First-principles data

WC gives Al2STe2 [Imm2] (on the lattice of Ga2STe2) a theoretical bandgap energy of 2.04 eV.
SevenNet-0 (machine-learned potential) predicts that Zr2InC MAX phase [P63/mmc] has a cell volume per atom of 18.6 Å3/atom.
HSE06 gives SnPAsO6 [P312] a theoretical smallest valence-to-conduction band gap at the same k-point of 4.102 eV, a hole conductivity effective mass (directional harmonic mean) of 0.527 mₑ, a Voigt–Reuss–Hill shear modulus of 66.80 GPa, a Hill-averaged Young's modulus of 173.7 GPa, a c11 of 335.2 GPa and a c12 of 127.6 GPa.
PBEsol gives ScMnFeCo3 [R3m] a net magnetization of 1.59 μB/atom.
vdW-DF-cx gives SiTe2 [Ibam] (-1.5% biaxial strain in the (001) plane) a cell volume per atom of 31.2 Å3/atom.
r2SCAN+D3(BJ) predicts that strontium stannate (SrSnO3) [Imma] has a static dielectric constant ε_0 of 16.4. Experiment gives SrSnO3 (Pnma) a static permittivity of 12 (ceramic).
PBEsol gives Ag2CdS4 [I41/a] an enthalpy of formation of -0.06 eV atom⁻¹.
r2SCAN+rVV10+SOC gives Sc3HfZr2P6 [C2/m] an enthalpy of formation of -1.64 eV atom⁻¹.
HSE06 gives Pd2AuSn [Fm-3m] a cell volume per atom of 16.8 Å3/atom.
PBEsol gives Ba3Sn2PbO9 [P-3m1] a cell volume per atom of 14.5 Å3/atom.
r2SCAN predicts that TaNb4Mo [Cmmm] (+2% uniaxial strain along [100], other dimensions held) (remark: without LO-TO splitting) has a maximum zone-center phonon frequency (no LO-TO splitting) of 221 cm⁻¹.
r2SCAN gives chlorine azide (N3Cl) [Cmc21] a theoretical smallest valence-to-conduction band gap at the same k-point of 2.538 eV.
PBEsol predicts that BaScLiSSe2 [Cmcm] has a static dielectric constant ε_0 of 17.9.
optB88-vdW predicts that WZ gallium arsenide has a theoretical bandgap energy of 0.32 eV. Measurements on GaAs (zincblende, F-43m) find a band gap of 1.42 eV (300 K, spectroscopic ellipsometry).
PBEsol gives Ti6IrBi [Pm-3] (+0.5% biaxial strain in the (001) plane) a wavenumber of the lowest-lying optical phonon at the Brillouin zone centre (negative if imaginary) of 94.00 cm⁻¹.
PBEsol gives Zr4Ti2O3 [C2/m] a cell volume per atom of 14.5 Å3/atom.
r2SCAN predicts that Ti4Al3 [P6/mmm] has a crystal density of 3.997 g/cc, a mean nearest-neighbor separation of 2.574 Å, an a of 5.148 Å, a length of lattice vector c of 4.932 Å and a first-shell ⟨d⟩ at the Ti site of 2.972 Å.
r2SCAN predicts that Ni2Al2Ge [P-3m1] has a wavenumber of the lowest-lying optical phonon at the Brillouin zone centre (negative if imaginary) of 135.4 cm⁻¹.
LDA gives TlInF2 [Imma] an enthalpy of formation of -1.76 eV atom⁻¹.
HSE06 gives InGa3As4 [I-42m] (at 1.5 GPa) (remark: without LO-TO splitting) a maximum zone-center phonon frequency (no LO-TO splitting) of 276 cm⁻¹.
BLYP gives cobalt digermanide (CoGe2) [C2/m] a density of states within about 0.2 eV of the Fermi energy of 0.499 states/eV per atom.
r2SCAN+SOC gives TiCd2 [P6/mmm] a density of states within about 0.2 eV of the Fermi energy of 0.973 states/eV per atom, a largest atomic spin magnetic moment of 1.072 μ_B and a magnitude of the largest atomic orbital magnetic moment of 0.058 μ_B.
HSE06 predicts that BeZn3Te4 [P-4m2] has a theoretical bandgap energy of 2.65 eV.
PBEsol gives Ga3AlAs3Sb [R3m] a c44 of 33.21 GPa, a ν (Hill average) of 0.261, a theoretical Vickers hardness (H_v, empirical model) of 5.474 GPa, a polycrystalline P-wave velocity of 4.734 km/s, a transverse wave speed c_T in a polycrystalline solid of 2.692 km/s and a Debye temperature derived from elastic moduli of 308.1 K.